Calculated properties

* quartz-type GeO2: MS2 theoretical energy band gap 3.64 eV; vs measured: band gap 6.6 eV (hexagonal, quartz type)
* CaF2-type NiSi2, +2% strain along [111], no Poisson relaxation: DFT (LDA) softest optical mode frequency at q = 0 (negative if unstable) 289.5 1/cm
* ordered In0.5Ga0.5Se, two-dimensional crystal, with the lattice vectors of InGaS2: DFT-PBEsol mean NN distance 2.518 angstrom, vertical distance between the top and bottom atoms 5.251 angstrom, average of the 3 shortest interatomic distances from the Se site 2.518 angstrom
* NaScZn4As4 (space group P2/m): DFT-PBEsol theoretical energy band gap 0.00 eV
* tetragonal AuNi (space group P4/mmm): DFT-PBE volume 14.4 Å³/atom
* orthorhombic ZrGe2 (space group Cmcm), +2.4% axial strain in the [100] direction: DFT-PBEsol unit-cell edge length a 3.883 angstrom, b-axis length 14.78 angstrom, unit-cell parameter c 3.743 angstrom, ρ 7.310 g/cm3, mean NN distance 2.688 angstrom, shortest Zr nearest-neighbour distance 2.771 angstrom; vs measured: ZrGe2 (Cmcm): a = 3.789, b = 14.975, c = 3.761 Å (diffraction, on the paper's own axes)
* C14 TiZn2 (space group P63/mmc), +3% biaxial strain in the (0001) plane: PET-OMat-S (machine-learned potential) volume 15.8 Å³/atom; vs measured: unstrained TiZn2 (P63/mmc): volume 15.19 Å³/atom (diffraction)
* tetragonal LaNi2SnSi (space group I4mm): RPBE theoretical energy band gap 0.00 eV
* tetragonal Sr2HfMnO6 (space group I4/m): DFT-PBEsol formation energy per atom -2.88 eV per atom
* orthorhombic IrAuGe2 (space group Pmn2_1): DFT-PBE volume 17.4 Å³/atom
* tetragonal MnFe2Ni3 (space group P4/mmm), +1% (001) biaxial strain: MEAM (force field) ΔE vs. the undeformed cell 2.161 meV per atom, average in-plane stress (tensile positive) 2.929 GPa
* tetragonal GeFe2O4 (space group I-42m): DFT-PBE (remark: not the ground state) magnetic moment 1.14 μB/atom
* orthorhombic SrCo2O3 (space group Cmmm), -1.6% (010) biaxial strain: DFT-PBE volume 13.1 Å³/atom
* hexagonal WN (space group P-6m2), +1% (0001) biaxial strain: DFT (LDA) (remark: without LO-TO splitting) highest Γ-point phonon frequency 498 1/cm
* cubic Li2PtGa (space group F-43m): DFT (LDA) (remark: without LO-TO splitting) highest Γ-point phonon frequency 442 1/cm
* tetragonal CuVOTe (space group P4/nmm), -0.5% (001) biaxial strain: DFT-PBEsol volume 15.1 Å³/atom